Calculated properties

## BaTl8 [I4/mmm], (211) surface
r2SCAN+rVV10 results
specific surface energy: 0.56 J m-2

## MgGeTeO6 [P-31c]
r2SCAN meta-GGA results
formation energy from the elements: -1.79 eV per atom

## BaCe₂EuO₆ [Pmc2₁]
HSE06 hybrid DFT results
formation energy from the elements: -3.19 eV per atom

## La₂SnSb (010) [Cmcm]
DFT (PBEsol) results
specific surface energy: 0.66 J m-2

## Rh₂Ge [Pnma]
r2SCANh results
maximum local magnetic moment: 0.31 μB
Js: 0.12 T

## Ni₇Ge [Cmmm]
r2SCAN meta-GGA results
formation energy from the elements: -0.09 eV per atom

## Zr₂Co₁₂P₇ [P6̄]
r2SCAN meta-GGA results
maximum local magnetic moment: 1.26 μB
Js: 0.36 T
magnitude of the spin polarization at the Fermi level: 32 %
lowest energy among non-FM spin configurations, referenced to FM: 29 meV per magnetic atom

## Ag₂GaAlSe₄ [I4̄]
r2SCAN meta-GGA results
electronic contribution to the dielectric constant from r2SCAN: 6.84

## Bi₂Si₂O₇ [C2/m]
r2SCAN meta-GGA results
electronic contribution to the dielectric constant from r2SCAN: 3.97

## LiZnBO₃ [Cc]
r2SCAN meta-GGA results
energy separation to the next conduction band at the CBM: 3.04 eV
smallest energy separation to the next band among states near the valence band maximum: 0.23 eV
smallest principal effective mass of holes: 1.59 m_0
highest hole effective mass in any crystal direction: 32.05 m_0
depth of the highest opposite-spin valence state below the valence band maximum: 0.00 eV
splitting between the top two valence bands at the VBM: 0.38 eV

## Mg₂Ga₂O₅ [Pbcm]
r2SCAN meta-GGA results
computed bandgap energy: 3.32 eV

## hexagonal ZnTe [P6₃mc]
evGW0 from r2SCAN results
minimum direct band gap (evGW0): 2.75 eV
experiment: ZnTe (P63mc): band gap = 2.3 eV (nanostructure, micro-photoluminescence of single nanowires at room temperature)

## Ba2Zn6Ge3 [P-62m], (10-10) surface
r2SCAN meta-GGA results
remark: on (10−10), N next to Ba, H to Ba and Ge
r²SCAN barrier height ΔE‡ for dissociating adsorbed NH₃: 1.17 eV
kinetic barrier to dissociative adsorption of NH₃ gas with the r2SCAN meta-GGA: 0.41 eV
r2SCAN transition-state energy for NH₃ dissociation: 0.408 eV

## Nb₄GaB (111) [Cmcm]
r2SCAN meta-GGA results
electron work function: 4.46 eV

## In2SnBr6 [P-1]
r2SCAN+rVV10 results
bulk modulus B: 10 GPa

## CoGa2Al [Cmcm]
r2SCAN meta-GGA results
formation energy from the elements: -0.18 eV per atom

## SrNiAl₄ [Pmma]
r2SCAN meta-GGA results
bulk modulus B: 59 GPa

## Y₄IrCu₃ (110) [Im3̄m]
r2SCAN meta-GGA results
specific surface energy: 1.18 J m-2

## Li₂Ti₄O₉ [P3̄c1]
HSE06 hybrid DFT results
computed bandgap energy: 4.62 eV

## Bi₂SeS₂ (301) [Pnma]
r2SCAN+rVV10 results
specific surface energy: 0.33 J m-2

## RbBiO2 [C2/c]
r2SCAN meta-GGA results
formation energy from the elements: -1.47 eV per atom

## Sr₇HfN₆ [Pbcn]
r2SCAN meta-GGA results
theoretical density: 5.17 g/cm3
energy relative to competing phases: 25 meV atom⁻¹
cohesive energy (E_coh): 4.37 eV per atom

## Ba₂SnTe₅ [Pnma]
HSE06 hybrid DFT results
computed bandgap energy: 0.20 eV

## Rh3Bi2S2 [C2/m], (001) surface
r2SCAN meta-GGA results
specific surface energy: 0.20 J m-2

## Rb₂AgBiCl₆ [Fm3̄m]
r2SCAN, over all directions results
conduction-band effective mass: 0.40 m_0

## Tc5Co6Al [Cmmm]
r2SCAN meta-GGA results
net magnetic moment μ: 1.32 μB/atom

## NaTaN₂ (0001) [R3̄m]
r2SCAN meta-GGA results
specific surface energy: 1.17 J m-2

## AuInO₂ [R3̄m]
evGW0 results
computed bandgap energy: 1.53 eV

## Zr₃Ni₄Ge₄ (011) [Immm], no spin
r2SCAN meta-GGA results
electron work function: 4.02 eV

## ZrO2 [Pca21], (111) surface
r2SCAN meta-GGA results
specific surface energy: 1.35 J m-2
experiment: ZrO2 (monoclinic, P21/c): mean surface energy = 3.4 J/m² (surface enthalpy, anhydrous surface, averaged over facets, calorimetry on nanoparticles)

## In2TeO6 [P321]
the study of doping limits (r2SCAN, against HSE06's band edges) results
n-type doping limit below the conduction band minimum: -1.38 eV
p-type doping limit relative to the valence band maximum: 1.51 eV

## Sr₂AlSbO₆ [Fm3̄m], neutral V(O)
r2SCAN meta-GGA results
change in net spin moment caused by a single vacancy: 0.00 μB